DFT results

MnCoNi$_2$ [Pmmm, no. 47], +1% axial strain along [100] at fixed cross-section | DFT-PBEsol | net magnetization: 0.00 μB per atom
diamond cubic Si [Fd-3m] | PW91 | G$_H$: 63.00 GPa | E$_{VRH}$: 152.9 GPa | energy with respect to the hexagonal diamond structure: -11.69 meV per atom | ν$_H$: 0.213 | theoretical Vickers hardness (H$_v$, empirical model): 9.513 GPa; vs measured: shear modulus = 67 GPa (diamond, 298 K, in the (111) plane), Young's modulus = 169 GPa (diamond, 298 K, in the (111) plane), Poisson's ratio = 0.27 (diamond, single crystal, 300 K), Knoop hardness = 1150 kgf/mm² (diamond, 300 K)
PbBiFeTiO$_6$ [Imm2, no. 44], (001) biaxial strain, ε = +2% | DFT-PBEsol | max. atomic spin moment m$_s$: 3.874 μB | strain energy: 4.918 meV per atom | mean in-plane normal stress in the tension-positive convention: 2.977 GPa
AlCu [R-3m], +1.5% uniaxial strain along [0001], other dimensions held | TPSS | electronic DOS in a window of about ±0.2 eV centered on the Fermi energy: 0.326 states/eV per atom | mean carrier speed at the Fermi energy: 9.412 10⁵ m/s
zinc-blende InN | DFT-PBE | crystallographic density D$_x$: 6.629 g/cc | mean NN distance: 2.188 Å | a: 5.054 Å | min. NN distance for In: 2.188 Å; vs measured: density = 6.97 g/cm³ (cubic, X-ray), a = 4.98 Å (3C, 298 K)
Cu4InAu3Sn4 [P4mm], +1.6% biaxial strain in the (001) plane | DFT-PBEsol | calculated VBM–CBM gap: 0.00 eV
MnOBr, atomically thin sheet | DFT (LDA) | electronic DOS in a window of about ±0.2 eV centered on the Fermi energy: 0.388 states/eV per atom | spin polarization ratio near the Fermi energy: 92.38 % | max. atomic spin moment m$_s$: 3.608 μB
Pb2TeS [Imma] | DFT-PBE (remark: doubtful) | electronic DOS in a window of about ±0.2 eV centered on the Fermi energy: 0.137 states/eV per atom
RhSi [P2$_1$/c, no. 14], (100) biaxial strain, ε = -1.5% | DFT-PBEsol | calculated VBM–CBM gap: 0.00 eV
CoZnO$_2$ [R$\bar{3}$m, no. 166], initial structure: C2/m | PBE+U | net magnetization: 0.75 μB per atom
Sn2OH2 [C2/m], -0.75% biaxial strain in the (010) plane | DFT (LDA) | calculated VBM–CBM gap: 0.00 eV
Pb2ZrTiO6 [Pmm2], +1% biaxial strain in the (001) plane, other dimensions held | DFT-PBEsol | mean NN distance: 2.038 Å | minimum distance from Pb to its nearest neighbors: 2.467 Å | first-shell Pb bond distance (max.): 2.936 Å
Sr$_2$HfZrO$_6$ [P4/mbm, no. 127] | DFT-PBEsol | mean atomic volume: 13.6 Å3/atom
InAl$_5$P$_2$As$_4$ [Pmm2, no. 25], (010) biaxial strain, ε = -1.2% | DFT-PBEsol | first-shell In bond distance (max.): 2.572 Å | relative change in the (010) interplanar spacing: 0.844 %
InScN$_2$ [P3m1, no. 156] | revPBE | mean atomic volume: 15.5 Å3/atom
layered Li$_2$MnO$_3$ [C2/m, no. 12], pressurized to 3 GPa | DFT (LDA) | a: 4.801 Å | lattice parameter b: 8.303 Å | lattice constant c: 4.862 Å | crystallographic density D$_x$: 4.245 g/cc | mean NN distance: 1.907 Å | minimum distance from Mn to its nearest neighbors: 1.868 Å; vs measured: Li2MnO3 (C2/m): a = 4.937, b = 8.532, c = 5.03 Å (diffraction, on the paper's own axes); Li2MnO3 (monoclinic C/2m, C2/m) at ambient pressure: density = 3.868 g/cm³ (powder, pycnometry)